Simulation summary

compound; symmetry; case; method; remark; result; measured
PbGe3; C2/m; -; PET-OMat-S (machine-learned potential); -; volume 28 Å³/atom; -
ordered GaSe0.5S0.5; No. 160; +2.25% [1-100]/[0001] shear strain; PBE+D3(BJ); -; "mean distance to the nearest neighbour 2.408 Å; shortest distance from S to its first shell of neighbours 2.370 Å; longest distance from S to its first shell of neighbours 2.372 Å"; -
tetragonal thorium diarsenide; -; -; r2SCAN+SOC; -; energy of formation -1.2 eV/atom; -
HfSe2 (hafnium diselenide); No. 137; at p = 1 GPa; HSE06; -; calculated band gap 0.8 eV; HfSe2 (P-3m1) at ambient pressure: band gap 1.0 eV (295 K, scanning tunnelling spectroscopy)
ordered Ba0.5Sr0.5Ti0.5Zr0.5O3; No. 216; under biaxial strain of -0.8% in the (001) plane; PBEsol; -; calculated band gap 2.4 eV; -
NbW6; No. 69; -; RPBE; doubtful: the k-mesh, or the interpolation on it, may be too coarse; density of states within about 0.2 eV of the Fermi level 0.393 states/eV per atom; -
LiLaBi2O7; I-4m2; +1.8% shear strain between [100] and [001]; PBE; -; "energy relative to the unstrained cell 0.315 meV/atom; shear stress 0.350 GPa"; -
Sc3InN4; R-3m; -; optB88-vdW; doubtful: it includes the strain energy of another functional's geometry; energy of formation -1.6 eV/atom; -
InAl5N5Sb; P3m1; -; LDA; doubtful: it includes the strain energy of another functional's geometry; energy of formation -1.1 eV/atom; -
ordered Al0.5Ga0.5P0.75As0.25; No. 6; under uniaxial strain of +1.6% in the [100] direction; HSE06@PBE; -; calculated band gap 1.8 eV; -
HfTiCo3GeSi3; No. 6; +6.75% [010]/[001] shear strain; PBE; -; "density of states within about 0.2 eV of the Fermi level 0.674 states/eV per atom; energy relative to the unstrained cell 12.79 meV/atom; shear stress 4.496 GPa"; -
fcc Ir; Fm-3m; -; r2SCAN+rVV10; -; volume 14 Å³/atom; volume 14.15 Å³/atom (diffraction)
Tl2Te5; I4/m; -; PBE; -; calculated smallest direct gap 0.309 eV; -
GeBiSbTe4; No. 160; under biaxial strain of +1.6% in the (0001) plane; rVV10; -; "energy relative to the unstrained cell 3.327 meV/atom; mean in-plane stress, positive in tension 0.939 GPa"; -
Li2NbBiO6; No. 148; -; PBE0@PBE; -; calculated band gap 3.7 eV; -
MoZr2Se6; No. 12; -; LDA; not the ground state; net moment 0.0 μB/atom; -
W3MoSe6Te2; P3m1; -; PBE+D3(BJ); -; volume 21 Å³/atom; -
MoReTe4; No. 187; at p = 2 GPa; HSE06; -; net moment 0.2 μB/atom; -
ordered InAs0.5Sb0.5; No. 26; -; PBE; -; "density 5.364 g/cm³; mean distance to the nearest neighbour 2.732 Å"; -
ordered Zn0.5Hg0.5Se0.5Te0.5; No. 160; -; WC; doubtful: it includes the strain energy of another functional's geometry; energy of formation -0.3 eV/atom; -
ordered CaZr0.5Ti0.5O3; No. 123; -; PBEsol; -; mean electron mass 0.58 m_e; -
CoNi3Si8; No. 65; under uniaxial strain of +3% in the [001] direction; MACE-MPA-0 (machine-learned potential); -; "energy relative to the unstrained cell 5.935 meV/atom; uniaxial stress, positive in tension 4.771 GPa"; -
Y3GeN3O2; No. 42; -; CHGNet 0.3.0 (machine-learned potential); -; volume 13 Å³/atom; -
In2NBr; No. 160; at p = 1 GPa; PBEsol; -; volume 23 Å³/atom; -
NaCuSe; No. 129; -; PBEsol+D3(BJ); without LO-TO splitting; top optical phonon 214 cm-1; -
MoAg; No. 123; -; AM05; -; lowest optical phonon at the zone centre (negative if imaginary) 135.6 cm⁻¹; -
WSeTe; -; two-dimensional structure, under an in-plane biaxial strain of -1.2%; HSE06@PBE; -; calculated smallest direct gap 1.852 eV; -
AuAsP2O7; No. 5; -; PBEsol; -; volume 13 Å³/atom; -
Pd2Na; No. 194; -; PET-MAD-S 1.6 (machine-learned potential); -; lowest optical phonon at the zone centre (negative if imaginary) 32.07 cm⁻¹; -
Tl2PbSnBr6; P4/m; at 4 GPa; LDA; -; "lattice constant a 7.413 Å; lattice constant c 5.577 Å; density 6.579 g/cm³; mean distance to the nearest neighbour 2.866 Å; mean distance from the Tl site to its 8 nearest neighbours 3.476 Å"; -
HfWO4; Pc; -; PBEsol; -; volume 11 Å³/atom; -
AgAl7; No. 47; -; PBEsol; -; volume 16 Å³/atom; -